Calculated properties

When In3GaAs4 (space group P3m1) (using the In3GaP4 cell parameters) is calculated with PBE+D3(BJ) (remark: doubtful: so small a gap may close between the k-points), the computed band gap Eg is 0.0 eV. Experiment gives unstrained In0.75Ga0.25As (alloy, F-43m) a band gap of 0.57 eV (12 K, band-to-band photoluminescence peak).

When Al4Te2SeS (space group P3m1) is calculated with PBE+D3(BJ), the volume per atom is 27 Å³ per atom.

We ran PBEsol on MnFeAuAl (space group F-43m) (using the MnFeNiAl cell parameters) and found that its electronic DOS in a window of about ±0.2 eV centered on the Fermi energy is 0.501 states/eV per atom, its ⟨vF⟩ is 3.997 10⁵ m/s, its spin polarization ratio near the Fermi energy is 14.84 %, its arithmetic mean of the Voigt and Reuss shear moduli is 83.26 GPa, its polycrystalline Young's modulus (Hill) is 231.9 GPa and its single-crystal elastic constant C11 is 392.1 GPa.

When TiBiSc2O6 (space group R3) is calculated with PBE, the net spin moment is 0.1 Bohr magnetons per atom.

We ran SevenNet-0 (machine-learned potential) on Eu3GaO (space group Pm-3m) and found that its bulk modulus B0 is 60 GPa.

We ran MEAM (force field) on Fe5Ni (space group R-3m) (-0.8% biaxial strain in the (11-20) plane) and found that its volume per atom is 13 Å³ per atom.

We ran rev-vdW-DF2 on h-BN (space group P63/mmc) (-2.4% uniaxial strain along [11-20]) and found that its effective mass of electrons is 0.52 m_e.

When simple cubic antimony is calculated with PBE, the DOS at the Fermi level is 0.499 states/eV per atom, the ⟨vF⟩ is 15.82 10⁵ m/s, the arithmetic mean of the Voigt and Reuss shear moduli is 23.75 GPa, the polycrystalline Young's modulus (Hill) is 62.21 GPa, the single-crystal elastic constant C11 is 138.5 GPa and the single-crystal elastic constant C12 is 12.45 GPa. Experiment gives Sb (R-3m) a shear modulus of 20.6 GPa and a Young's modulus of 78 GPa (293 K).

We ran MACE-MPA-0 (machine-learned potential) on TaMo2GeSi5 (space group Cm) and found that its minimum optical phonon frequency ω_min at the Γ point (imaginary modes negative) is 144.4 cm⁻¹.

When MoVN2 (space group P4/mmm) (using the NbVN2 cell parameters) is calculated with r²SCAN (remark: doubtful), the computed band gap Eg is 0.0 eV.

When Cs2RbF3 (space group I4/mmm) ((110)-plane biaxial strain: +1.2%) is calculated with PBE, the strain energy per atom is 0.993 meV atom⁻¹ and the mean biaxial stress (tension positive) is 0.474 GPa.

When SrIn2SbP (space group P63mc) is calculated with MACE-MPA-0 (machine-learned potential), the minimum optical phonon frequency ω_min at the Γ point (imaginary modes negative) is 27.93 cm⁻¹.